DFT results

HSE run on PbPtO4 (I41md), on the lattice of SnPtO4 finished: mean distance to the nearest neighbour = 1.968 Å, mean distance from the Pb site to its 6 nearest neighbours = 2.079 Å
BEEF-vdW run on KGaPbS4 (I-4), on the lattice of KGaSnS4 (remark: doubtful) finished: hole mass (harmonic mean over directions) = 1.705 m_e
HSE run on KIn6 (Pm-3m, cubic) (remark: without LO-TO splitting) finished: highest zone-center phonon = 242 cm-1
GGA-PBEsol run on B2 CoFe (Pm-3m, cubic) finished: volume = 11 Å³/atom [measured: volume 11.66 Å³/atom (diffraction)]
SCC-DFTB+LJ (tight binding) run on C7H8S (P21, monoclinic), under 6 GPa pressure finished: calculated band gap = 4.2 eV
GGA-PBEsol run on Mn2CoInN (P4/mmm) finished: magnetic moment = 0.7 μB/atom
GAM run on davemaoite (calcium metasilicate) (Pm-3m, cubic) finished: shear modulus (Hill average) = 136.3 GPa, Young's modulus (Hill average) = 335.6 GPa, elastic constant C11 = 306.4 GPa, elastic constant C12 = 158.1 GPa, elastic constant C44 = 204.8 GPa
SevenNet-0 (machine-learned potential) run on TlInF6 (R-3, rhombohedral), in the TlGaF6 lattice finished: elastic constant C44 = 28.69 GPa, Poisson's ratio (Hill average) = 0.322, longitudinal speed of sound in a polycrystal = 2.851 km/s, transverse speed of sound in a polycrystal = 1.460 km/s, elastic Debye temperature = 198.7 K
GGA-PBEsol run on ZnCdHg4S2Se4 (Cm), +3% biaxial strain in the (100) plane finished: calculated band gap = 0.0 eV
PET-OMat-S (machine-learned potential) run on ordered Nb2W2.5Mo0.5 (P4/mmm, tetragonal), under uniaxial strain of -1.6% in the [100] direction finished: energy relative to the unstrained cell = 3.664 meV/atom, uniaxial stress, positive in tension = -4.415 GPa
r2SCAN+D3(BJ) run on sulfur dioxide (Aea2, orthorhombic), under 1.5 GPa pressure finished: hole mass (harmonic mean over directions) = 1.635 m_e
r²SCAN run on Hf4MoN4 (I4/m, tetragonal) finished: elastic constant C33 = 561.4 GPa, elastic constant C44 = 140.3 GPa, Poisson's ratio (Hill average) = 0.247, longitudinal speed of sound in a polycrystal = 5.988 km/s, transverse speed of sound in a polycrystal = 3.470 km/s, elastic Debye temperature = 496.3 K